[GGA-PBEsol] In₂AlBP₄ (Cm): calculated band gap = 0.20 eV
[AM05] Sc4IrCuZn2 (R-3m), Zr substituting for Sc (next to 1 Cu, 3 Ir and 4 Zn), 1 in 16 (remark: doubtful: the average over energy may be far from the value at the Fermi level itself, and can even change the other way): DOS near EF (about ±0.4 eV) = 0.688 states/eV per atom
[RPBE] MoCoSi(110) surface (F4̄3m), t_film = 3.9 Å: DOS near EF (about ±0.2 eV) = 1.136 states/eV per atom, largest atomic spin magnetic moment = 0.002 μ_B
[GGA-PBE] NbS₂, neutral sulfur-on-niobium antisite (SNb) in a sheet, calculated in a cell of 36 atoms: electron work function = 6.01 eV
[GGA-PBE] HfZrN2 (P4/mmm): C13 = 112.9 GPa, C33 = 562.0 GPa, C44 = 117.4 GPa, polycrystalline Poisson's ratio ν (Hill average) = 0.253, polycrystalline longitudinal sound velocity = 6.687 km/s, shear sound speed (polycrystalline) = 3.843 km/s
[GGA-PBEsol] ordered PbTe₀.₅S₀.₅(112̄0) surface (R3̄m), t_film = 4.4 Å: ionization potential = 4.84 eV
[PET-OMat-S (machine-learned potential)] GdYSb₂ (R3̄m), substitutional zirconium on the gadolinium site (ZrGd), substitution level 1/7: substitutional energy = 1.17 eV
[HSE06@PBE] ordered In₀.₅Al₀.₂₅Ga₀.₂₅Se, nanosheet: calculated band gap = 2.29 eV
[GGA-PBEsol] YHfC4 (Pmmm): cell parameter a = 2.733 angstrom, lattice constant b = 3.619 angstrom, c-axis lattice parameter = 6.118 angstrom
[GGA-PBEsol] Ga₂BAl₃As₆ (P31m): B0 = 78 GPa
[LAK] YSc₄N₅(110) surface (I4/m), t_film = 15.3 Å: ionization potential = 4.17 eV
[GGA-PBE] B₂PSb(112̄0) surface (P3m1), t_film = 5.2 Å: electron work function = 5.36 eV
[r²SCAN] ordered PtPdGe₀.₅Si₁.₅ (Pm), substitutional bismuth on the silicon site (BiSi) (site 3 of 3), -1.6% biaxial strain in the (001) plane (indexed on the ordered cell), 16.7% Bi doping: DOS near EF (about ±0.4 eV) = 0.348 states/eV per atom
[r²SCAN] WMoCSi (P3m1), neutral silicon-site vacancy (VSi), vs. pure elements, 36 atoms/cell: defect formation enthalpy ΔHf = 1.35 eV
[GGA-PBE] YAuSn(101̄0) surface (P6₃mc), t_film = 8.2 Å: average nearest-neighbor distance = 2.879 angstrom, slab thickness d between the centres of the outermost atoms = 7.039 angstrom, minimum atomic pair distance r_min = 2.810 angstrom
[LDA] NbWGe2Si2, (100) film, about 12 Å thick (on the ordered crystal's own axes): DOS near EF (about ±0.2 eV) = 0.573 states/eV per atom
[GGA-PBE] HfCo, (110) slab, ca. 9 Å thick, outermost hafnium exchanged for gallium: magnetization M = 0.34 μ_B/atom
[GGA-PBE] ordered Ga₀.₅Al₀.₅N(112̄0) surface (P3m1), t_film = 9.4 Å: electron affinity = 3.43 eV
[rVV10] graphite (C) (P6₃/mmc), nanosheet, number of layers: 3: electron work function = 4.33 eV; vs observed: C (graphene, P63/mmc): work function = 4.6 eV (monolayer)
[LDA] ordered Hg₀.₆Zn₀.₄Se₀.₂Te₀.₈(112̄0) surface (R3m), t_film = 4.4 Å: calculated band gap = 1.83 eV
[HSE06] Y2TaNbO8 (C2), neutral Y vacancy (site 1 of 2), 24-atom cell (remark: doubtful: the cell, or its vacuum, may be too small for this result): calculated largest eigenvalue gap in the neighborhood of the Fermi level = 2.279 eV, calculated energy of the lowest unoccupied state relative to the highest occupied state = 1.342 eV
[SCAN] Cd2HgSTe2 (Imm2), (010) surface, 8.9 Å film: calculated lowest direct band-gap energy E_dir = 1.089 eV
[PBE+D3(BJ)] Sr₃Ca₄ (Cm): DOS near EF (about ±0.4 eV) = 1.184 states/eV per atom
[B3LYP] ordered HgSe₀.₁₂₅S₀.₁₂₅Te₀.₇₅ (Amm2) (remark: doubtful: the k-mesh, or the interpolation on it, may be too coarse): calculated band gap = 0.50 eV